Computed values

crystal & symmetry & case & theory & remark & result & experimental value \\
\hline
ordered Hf$_{0.5}$Ti$_{0.5}$SSe & Pm & two-dimensional (2D) nanosheet, 2-layer & rev-vdW-DF2 & doubtful: so small a gap may close between the k-points & calculated bandgap 0.06 eV & - \\
Cd1 In3 (0001) surface & P6$_3$/mmc & slab thickness = 5.4 Å & GGA-PBE & - & calculated bandgap 0.00 eV & - \\
alpha-PbF$_2$ (0 1 0) surface & - & slab thickness = 5.8 Å & r²SCAN & - & calculated E$_g$ (direct) 4.890 eV & bulk PbF2 (CaF2 type, Fm-3m): band gap 5.0 eV (approximate) \\
Bi1 Ge2 Sb1 Se4 Te1 & Cm & - & GGA-PBEsol & - & mass density 6.388 g/cm^3; average distance from each atom to its closest neighbor 2.673 angstrom; a 12.72 angstrom; b-axis length 5.766 angstrom; unit cell dimension c 9.100 angstrom; conventional unit-cell parameter β 134.3 degrees & - \\
O1 Zn1 & - & - & DFT-LDA & - & cell volume per atom 11.5 Å³ per atom & volume 11.80 Å³/atom (diffraction) \\
Al1 N4 Sc2 Y1 & P2/m & - & vdW-DF-cx & doubtful: the gap is so narrow that the bands may be inverted & harmonic average of the effective mass of holes over crystal directions 0.314 mₑ & - \\
Fe2 Pd1 Pt1 & I4/mmm & neutral Pt vacancy defect, calculated in a cell of 32 atoms & GGA-PBEsol & - & electronic density of states near the Fermi level (within about 0.4 eV) 0.776 states/eV per atom; spin polarization around the Fermi energy -53.17 %; net spin magnetization integrated over the cell 52.56 μ_B; max. atomic spin moment m$_s$ 2.984 μ_B & - \\
Mg1 Se3 Zn2 (11-20) surface & P3m1 & slab thickness = 4.1 Å & DFT-LDA & doubtful: it includes the strain energy of another functional's geometry & surface energy γ 0.45 J/m^2 & - \\
ordered MoS$_{1.5}$Se$_{0.5}$ & P3m1 & N substituting for S (site 2 of 3), 1 of 12 replaced & GGA-PBEsol & doubtful: it includes the strain energy of another functional's geometry & ΔE$_{sub}$ 1.49 eV & - \\
Hf1 N4 Nb1 Ti2 & P-1 & neutral Ti antisite on the Nb site, calculated in a cell of 32 atoms & r²SCAN & - & average outward displacement of the defect's nearest neighbors -0.064 angstrom; maximum host-atom displacement Δr$_{max}$ 0.070 angstrom & - \\
ordered Hf$_{0.5}$Zr$_{0.5}$O$_2$ (0 0 1) surface & P2$_1$/c & slab thickness = 10.8 Å & GGA-PBEsol & doubtful: it includes the strain energy of another functional's geometry & surface energy γ 1.42 J/m^2 & - \\
C1 Mo2 N1 Ti2 & Imm2 & - & GGA-PBE & - & a 4.203 angstrom; b-axis length 4.259 angstrom; unit cell dimension c 8.537 angstrom; mass density 6.817 g/cm^3; average distance from each atom to its closest neighbor 2.038 angstrom; shortest interatomic distance 2.018 angstrom & - \\
S1 Se1 V1 & P3m1 & two-dimensional (2D) nanosheet, layer number N = 1 & GGA-PBEsol & doubtful: it includes the strain energy of another functional's geometry & ΔE$_f$ -0.81 eV/atom & - \\
Ag1 Ba2 Sb1 & Fm-3m & - & GGA-PBE & - & cell volume per atom 36.4 Å³ per atom & - \\
beta-Sn$_3$N$_4$ (0001) surface & - & slab thickness = 3.5 Å & vdW-DF & - & ionization energy 6.06 eV & Sn3N4 (Fd-3m): ionisation energy 5.9 eV (film) \\
Al5 As6 In1 & P31m & - & PET-OMat-S (machine-learned potential) & - & cell volume per atom 24.4 Å³ per atom & - \\
Pd1 Sn4 (1 1 0) surface & Ccce & slab thickness = 11.2 Å & WC & - & calculated bandgap 0.00 eV & - \\
In2 Pd1 (0 1 0) surface & I4/mmm & slab thickness = 9.1 Å & DFT-LDA & doubtful: it includes the strain energy of another functional's geometry & surface energy γ 0.91 J/m^2 & - \\
Al1 As2 Sc1 & R-3m & S substituting for As, doped with 12.5% sulfur & rSCAN & doubtful & electronic density of states near the Fermi level (within about 0.4 eV) 0.252 states/eV per atom & - \\
ordered Hf$_{0.6}$Zr$_{0.4}$N & R-3m & neutral Hf antisite on the Zr site, calculated in a cell of 30 atoms & GGA-PBEsol & - & electronic density of states near the Fermi level (within about 0.4 eV) 0.302 states/eV per atom & - \\
ordered Ga$_{1.5}$Al$_{0.5}$O$_3$ & R3 & neutral Al vacancy defect, 40-atom supercell, elemental reference states & GGA-PBE & doubtful: it includes the strain energy of another functional's geometry & defect formation energy 12.18 eV & - \\
N6 Sc5 Y1 & C2/m & - & MACE-MPA-0 (machine-learned potential) & - & modulus of rigidity (Hill average) 149.9 GPa; aggregate Young's modulus Y (VRH) 351.5 GPa; ν$_H$ 0.172; isotropic aggregate V$_P$ 9.122 km/s; polycrystalline shear wave velocity 5.742 km/s; Θ$_D$ (elastic) 819.6 K & - \\
O5 Ta2 (0 1 0) surface & Pmmn & slab thickness = 6.6 Å & revTPSS & doubtful: it includes the strain energy of another functional's geometry & surface energy γ 0.77 J/m^2 & - \\
Sr2ZnWO6 & Fm-3m & - & WC & - & calculated bandgap 2.89 eV & - \\